| Formula | Space group | Case | Method | Remark | Result | lab value |
|---|---|---|---|---|---|---|
| TaBSn₂ | #156 | - | rSCAN | - | mean atomic volume 21 Å³/atom | - |
| omega-phase Ti | - | under biaxial strain of -1.6% in the (11-20) plane | DFT (LDA) | - | lattice parameter a 4.414 angstrom; unit-cell edge length c 2.726 angstrom; density ρ 5.109 g/cm^3; average nearest-neighbor distance 2.583 angstrom; distance from titanium to the closest atom in its first coordination shell 2.511 angstrom; longest center-to-vertex distance in the Ti coordination polyhedron 2.920 angstrom | unstrained Ti (P63/mmc): density = 4.5 g/cm³ (298 K); unstrained Ti (ω, P6/mmm): a = 4.625, c = 2.813 Å |
| NaCl | - | keeping the AgCl lattice | DFT-PBEsol | without LO-TO splitting | highest-frequency Γ mode without LO–TO splitting 205 1/cm | NaCl (Fm-3m): highest zone-centre phonon = 164 cm⁻¹ (film, far-infrared transmission) |
| ordered Sn₀.₂₅Ge₀.₂₅Si₀.₅O₂ | #143 | pressurized to 4 GPa | DFT-r2SCAN | - | theoretical direct band gap 3.808 eV | - |
| SnZnSe₂ | #123 | - | DFT-PBEsol | - | DOS within ~0.2 eV of EF 0.499 states/eV per atom; ⟨vF⟩ 5.557 10⁵ m/s | - |
| ordered In₀.₇₅Ga₀.₂₅Te₀.₅Se₀.₅ | #156 | uniaxial strain ε = +1% along [1-100] | DFT (LDA) | doubtful: the gap is so narrow that the bands may be crossed or inverted | theoretical direct band gap 0.033 eV | - |
| ScYN2 | C2/m | - | LAK | - | harmonic mean of the directional hole effective masses 0.383 m_0 | - |
| HfSiO₄ | #216 | keeping the TiSiO₄ lattice | DFT-PBE | - | total (electronic + ionic) dielectric constant 4 | unstrained HfSiO4 (I41/amd): static permittivity = 9.71 (powder, LCR meter at 1 MHz) |
| VNiP | #216 | strained +2.4% in shear between [001] and [110] | DFT (LDA) | - | DOS within ~0.2 eV of EF 0.891 states/eV per atom; ⟨vF⟩ 1.776 10⁵ m/s; spin polarization near EF 57.01 %; maximum spin magnetic moment on a single atom 1.427 μB | - |
| Sr2HfTiO6 | P4/mcc | - | DFT-PBE | doubtful | harmonic mean of the directional hole effective masses 1.964 m_0 | - |
| Sr2ZrRuO6 | C2/m | +3% uniaxial strain along [100] | DFT-PBE | - | mean atomic volume 13 Å³/atom | - |
| HfZrAs3Se | P4mm | +2% biaxial strain in the (110) plane | DFT-PBE | - | mean atomic volume 20 Å³/atom | - |
| ordered W₀.₅Mo₀.₅S₂ | - | two-dimensional crystal, under an in-plane biaxial strain of -0.5% | DFT-PBE | - | theoretical band gap 1.8 eV | - |
| W₃Mn₃Pt₂ | #187 | (11-20) biaxial strain, ε∥ = +3%, ε⊥ = 0 | LAK | - | DOS within ~0.2 eV of EF 0.824 states/eV per atom | - |
| ScGa₂AlO₆ | #146 | - | DFT (LDA) | - | harmonic mean of the directional hole effective masses 2.181 m_0 | - |
| MgAgAl₂ | #187 | pressurized to 6 GPa | DFT (LDA) | - | mean atomic volume 20 Å³/atom | - |
| Ba₂CaSn₃O₉ | #164 | - | DFT-HSE06 | - | theoretical band gap 2.8 eV | - |
| AsSbSe₂Te | #160 | - | MS2 | - | theoretical band gap 0.4 eV | - |
| HfVO₄ | #7 | - | DFT-PBE | - | theoretical band gap 0.0 eV | - |
| LuSiGeTaO₈ | #119 | - | DFT (LDA) | - | formation energy from the elements -3.0 eV per atom | - |
| HfTi₂Si₂ | #139 | keeping the HfNi₂Si₂ lattice | WC | - | DOS within ~0.2 eV of EF 0.629 states/eV per atom | - |
| GeBiSbTe₄ | #160 | under biaxial strain of -1.5% in the (0001) plane | rev-vdW-DF2 | - | theoretical band gap 0.2 eV | unstrained GeBiSbTe4 (trigonal, R-3m): band gap = 0.2 eV |
| Ru₃Co₂Al₅ | #10 | uniaxial strain ε = +1% along [100] | PW91 | - | DOS within ~0.2 eV of EF 0.621 states/eV per atom | - |
| ordered PbSe₀.₅Te₀.₅ | #99 | uniaxially strained by +1% along [001], zero transverse strain | GFN1-xTB (tight binding) | - | total energy per atom referenced to zero strain 0.461 meV per atom; uniaxial stress (tension positive) 0.496 GPa | - |
| α-CsSnBr₃ | - | - | DFT-PBE | - | mean atomic volume 41 Å³/atom | - |
| BaMg₂ | #194 | - | revPBE | - | DOS within ~0.4 eV of EF 0.813 states/eV per atom | - |
| Na₂NdBiSb | #129 | - | PET-OMat-S (machine-learned potential) | - | mean atomic volume 31 Å³/atom | - |
| MoSSe | P63mc | +1.6% uniaxial strain along [1-100], other dimensions held | GFN1-xTB (tight binding) | doubtful: it relaxed to a cell whose proportions differ from the given one's by over 8% | lowest optical phonon frequency at Γ (imaginary shown as negative) 16.15 1/cm | - |
| CoNiB₂ | #38 | under biaxial strain of -1.5% in the (001) plane | DFT-PBEsol | doubtful | lattice strain Δd/d0 of the (001) planes 1.274 % | - |
| B20 PtAl | P213 | at 2 GPa | DFT-r2SCAN | doubtful | DOS within ~0.2 eV of EF 0.153 states/eV per atom | - |
| TiSnS₄ | - | two-dimensional crystal, keeping the ZrSnS₄ lattice | DFT-HSE06 | - | ionization potential 7.2 eV | - |
| CdSnS2 | R3m | - | DFT (LDA) | - | theoretical band gap 0.6 eV | - |